CdHgPCl in Pmm2
functional: PBE+D3(BJ)
atomic volume: 28 Å³/atom

Ni2TlGaO5 in Cmcm
functional: r²SCAN
net spin moment: 0.0 Bohr magnetons per atom

cubic perovskite SrTiO3
functional: GW (G0W0@PBE)
calculated band gap: 3.3 eV
measured: band gap 3.27 eV (perovskite)

NbMo in Cmmm, 4 GPa
functional: PBE
density of states within about 0.2 eV of the Fermi energy: 0.618 states/eV per atom
average vF: 7.748 10⁵ m/s

SiC7 in P-43m
functional: LDA
atomic volume: 7 Å³/atom

Ni3Cu3Sn2 in Amm2, -4.5% biaxial strain in the (001) plane
functional: PBE
distance from tin to the furthest atom in its first coordination sphere: 2.868 Å
lattice strain perpendicular to the (001) planes: 6.559 %

SnGe3 in P-4m2
functional: PBEsol
formation energy per atom: 0.0 eV atom⁻¹

Ir4GeSi3 in Pmc2_1
functional: SevenNet-0 (machine-learned potential)
Voigt–Reuss–Hill shear modulus: 28.31 GPa
E_VRH: 79.24 GPa

YSi2TaO8 in I-4m2
functional: PBE
hole conductivity effective mass (directional harmonic mean): 2.442 m0

BaTiIr6Si4 in P6/mmm
functional: PBE
net spin moment: 0.1 Bohr magnetons per atom

CoCuGeSi in Pmc2_1
functional: PET-OMat-S (machine-learned potential)
atomic volume: 13 Å³/atom

ScTi6Nb in P-6m2
functional: PBEsol
formation energy per atom: 0.1 eV atom⁻¹